First-principles data

vdW-DF-C09 run on Ta7Co (Im-3m) finished: V/N = 17 A^3/atom
EAM (force field) run on WPd12 (Im-3) finished: V/N = 16 A^3/atom
mTASK run on InB3N4 (Amm2), biaxial ε∥ = -0.75%, (010) plane finished: me* = 0.40 m0
SevenNet-0 (machine-learned potential) run on Co7Ir (P4/mmm) finished: V/N = 11 A^3/atom
DFT-PBEsol run on Cd5Se4Te (Immm) finished: density of states within about 0.2 eV of the Fermi energy = 0.227 states/eV per atom
PET-OMat-S (machine-learned potential) run on TiNiGe (P-6m2), fixed TiIrGe cell finished: K0 = 98 GPa
TASK run on BaLaFeSnO6 (Pc), AFM, alternating (001) planes finished: maximum local spin moment = 4.225 μ_B
SCAN run on MnNiSn4 (P4/mmm) (remark: not the ground state; doubtful: it includes the strain energy of another functional's geometry) finished: formation energy per atom = 0.0 eV per atom
DFT-HSE06 run on Mg2SiO4 (P-3m1), -0.8% biaxial strain in the (0001) plane finished: V/N = 10 A^3/atom; vs experimental value: unstrained Mg2SiO4 (Pnma): volume = 10.37 Å³/atom (298 K, diffraction)
WC run on AgBGeS4 (I-4) (remark: doubtful: it includes the strain energy of another functional's geometry) finished: formation energy per atom = -0.3 eV per atom
evGW0@r²SCAN run on Co8P8Te5Se3 (P1), biaxial ε∥ = -2%, (001) plane finished: theoretical direct band gap = 1.262 eV
optPBE-vdW run on Pt3Ag7 (Amm2) finished: theoretical band gap = 0.0 eV
DFT-PBEsol run on TiPdNiAl (P-6m2), biaxial ε∥ = -1%, (10-10) plane finished: V/N = 14 A^3/atom
r²SCAN+rVV10 run on ZnCdMnNbO6 (P1), in the ferromagnetic phase finished: theoretical band gap = 0.9 eV
DFT-HSE06 run on ReO3 (P6/mmm), on the lattice of WO3 (remark: without LO-TO splitting) finished: highest-frequency Γ mode without LO–TO splitting = 864 cm⁻¹
DFT-r2SCAN run on Nb3W2Mo3 (Immm), biaxial ε∥ = +1%, (001) plane finished: V/N = 17 A^3/atom